Computed values

formula  space group  case  experiment  method  remark  result
monoclinic Sb3V3N8  Pm  -  -  rev-vdW-DF2  -  calculated electronic band gap 0.72 eV
trigonal SnGe7  P3m1  under biaxial strain of +3% in the (0001) plane  SnGe7 (alloy, Fd-3m): band gap 0.44 eV (film, 295 K, micro-photoluminescence peak of the direct band-edge emission)  PBEsol  -  calculated electronic band gap 0.00 eV
hexagonal GaInSe3  P63/mmc  -  -  SevenNet-0 (machine-learned potential)  -  enthalpy of formation -0.42 eV atom⁻¹
cubic TiCoF6  Fm-3m  under biaxial strain of -4.5% in the (001) plane  -  r2SCAN  not the ground state; doubtful: the cells may be in different spin or electronic states, so their differences needn't come from the stated change  out-of-plane strain ε⊥ for the (001) orientation 2.427 %